Computed values

## ordered W0.25Mo0.75Te2 in P-6m2, hexagonal
rVV10 results
calculated band gap: 0.7 eV

## W2Mo2Se3Te5 in Pm, monoclinic, +0.5% uniaxial deformation along [010]
optB88-vdW results
calculated band gap: 0.0 eV

## Na3SbS3 in R3c, rhombohedral
GGA-PBE results
calculated band gap: 2.5 eV

## B3 AlSb, +3% equibiaxial strain in (001), other strain components zero
PBE0@PBE results
calculated band gap: 2.2 eV
expt.: unstrained AlSb (F-43m): band gap 1.6 eV

## FeBi2S4 in Pnma, orthorhombic, at p = 3 GPa
GGA-PBEsol results
remark: doubtful: the gap is so narrow that the bands may be crossed or inverted
calculated band gap: 0.1 eV

## ordered In0.5Ga0.5Se in P-3m1, trigonal
DFT-LDA results
calculated band gap: 0.4 eV

## ZrW3Si4 in Cmc21
PBEsol+SOC results
calculated band gap: 0.0 eV

## MgSn3O4 in Amm2
r²SCAN results
remark: doubtful: the cells may differ in a second way, such as a distortion that only some of them made, so their differences needn't come from the stated change
calculated band gap: 0.8 eV

## AgCuAs2S2 in Pmc21, orthorhombic, +0.8% uniaxial deformation along [100]
GGA-PBEsol results
calculated band gap: 0.0 eV

## cubic CdF2, at p = 1.5 GPa
GW (G₀W₀@PBE) results
calculated band gap: 5.6 eV
expt.: CdF2 (Fm-3m) at ambient pressure: band gap 8.0 eV (approximate value)

## Y2ScAlN4 in Pmm2, orthorhombic
WC results
calculated band gap: 0.7 eV

## ordered PbS0.75Se0.25 in R-3m, rhombohedral
HSE results
calculated band gap: 0.7 eV

## InGa4As2Sb3 in I-4m2, tetragonal
r²SCAN results
calculated band gap: 0.1 eV

## trigonal Se in P3221, +6.75% shear strain between [1-100] and [0001]
PBE+D3(BJ) results
calculated band gap: 0.3 eV
expt.: unstrained Se (hexagonal, P3121): band gap 1.74 eV (300 K, direct)

## AuCuIn8 in C222, orthorhombic, (001) plane strained biaxially by -1.5%
GGA-PBE results
calculated band gap: 0.0 eV

## Sc2S2Se in P-3m1
HSE03 results
calculated band gap: 1.6 eV

## Cu2InGaTe4 in I-4, tetragonal, +3% uniaxial deformation along [001], cell otherwise fixed
PBE0 results
calculated band gap: 1.6 eV
expt.: Cu2InGaTe4 (alloy, I-42d): band gap 1.27 eV (film, optical absorption)

## GaAlAsSb in Pmm2
GGA-PBE results
remark: doubtful: the gap is so narrow that the bands may be crossed or inverted
calculated band gap: 0.1 eV

## Ga4Al2P5As in Cm, monoclinic, (001) plane strained biaxially by -2%
HSE06@PBE results
calculated band gap: 2.0 eV

## Sc2CS in P3m1, trigonal, (0001) plane strained biaxially by -2.25%
GW (G₀W₀@PBE) results
calculated band gap: 1.9 eV

## GaAl3O6 in R-3
PBE0@PBE results
calculated band gap: 7.3 eV
expt.: GaAl3O6 (alloy, R-3c): band gap 7.88 eV (film, XPS energy-loss onset)

## Pb4SnSe5 in I4/mmm, +2.4% biaxial strain in the (001) plane
HSE results
calculated band gap: 0.5 eV

## NaLiNb2O6 in R3, rhombohedral
GW (G₀W₀@PBE) results
calculated band gap: 4.6 eV

## rock-salt BaTe in Fm-3m, -3% uniaxial strain along [111]
PW91+SOC results
calculated band gap: 1.2 eV